First-principles data

Calculations on ZnAs2 [P-3m1, no. 164] (on the lattice of HgAs2) with TASK yield a density of states within about 0.2 eV of the Fermi level of 0.285 states/eV per atom and a mean Fermi velocity of 9.059 10⁵ m/s.
Calculations on SnHfS4 [R3m, no. 160] with optB88-vdW yield a formation energy of -1.05 eV/atom.
Calculations on CaMgSc4In6 [C2/m, no. 12] with DFT (LDA) yield a density of states within about 0.4 eV of the Fermi level of 0.724 states/eV per atom.
Calculations on ordered TiSi0.5Ge0.5 [Pmmm, no. 47] with TPSS (remark: doubtful: it includes the strain energy of another functional's geometry) yield a formation energy of -0.55 eV/atom.
With HSE03, we obtain for ordered W1.5Mo0.5AlC [P3m1, no. 156] a density of states within about 0.2 eV of the Fermi level of 0.460 states/eV per atom.
Measurements on unstrained MoSi2 (I4/mmm) find a highest zone-centre phonon of 440 cm⁻¹ (Raman scattering). With DFT (PBEsol), we obtain for β-MoSi2 [P6_222, no. 180] (+1.8% shear strain between [1-100] and [0001]) (remark: without LO-TO splitting) a highest zone-center phonon of 418 cm-1.
With HSEsol, we obtain for ordered Mg0.25Cd0.5Zn0.25Se [P-42m, no. 111] an electron effective mass of 0.14 m_e.
Calculations on Ta2Nb7 [C2/m, no. 12] with DFT (PBEsol) yield a density of states within about 0.4 eV of the Fermi level of 1.378 states/eV per atom.